Calculated properties

tetragonal HfRuMoN3 (I4mm) by PW91 -> calculated band gap 0.00 eV
hexagonal Zr6TiTe2 (P-62m) by SevenNet-0 (machine-learned potential) -> lowest optical phonon at the zone centre (negative if imaginary) 64.81 cm⁻¹
ScGaN2 (R3m), at 1.5 GPa by SevenNet-l3i5 (machine-learned potential) -> volume 13.2 Å³ per atom
trigonal FePtNi4 (P3m1), -0.5% biaxial strain in the (0001) plane by DFT (PBEsol) -> density of states within about 0.2 eV of the Fermi level 1.386 states/eV per atom, spin polarisation near the Fermi level -72.69 %, largest spin moment on one atom 2.497 μB, energy relative to the unstrained cell 0.730 meV/atom, mean in-plane stress, positive in tension -2.323 GPa
tetragonal Fe2Co3Pd3 (P-4m2) by EAM (force field) -> elastic constant C44 85.08 GPa, Poisson's ratio (Hill average) 0.362
triclinic InGa2Sb3As2P4 (P1) by hybrid DFT (HSE06) -> calculated band gap 0.00 eV
orthorhombic CrTaO4 (Pmn21), no spin by DFT (PBEsol) -> lattice constant a 2.969 Å, lattice constant b 9.502 Å, lattice constant c 4.724 Å, density 7.399 g/cm³, mean distance to the nearest neighbour 1.890 Å
gamma-Y2Si2O7 (P21/c) by RPBE (remark: doubtful: it includes the strain energy of another functional's geometry) -> energy relative to the P21/m structure -8.97 meV/atom
ScBa2TaO6 (P4/mmm), P4/mmm order with 67% unlike pairs by DFT (r2SCAN) -> calculated band gap 3.34 eV [measured: ScBa2TaO6 (Fm-3m): band gap 4.66 eV (powder, diffuse reflectance)]
rhombohedral H2TaNbO6 (R-3) by DFT (PBEsol) -> mean electron mass 0.53 electron masses
cubic double perovskite Sr2GaSbO6 by DFT (r2SCAN) (remark: doubtful) -> hole mass (harmonic mean over directions) 0.989 m_e
Mo2GeSi3 (Amm2) by PW91 -> volume 14.1 Å³ per atom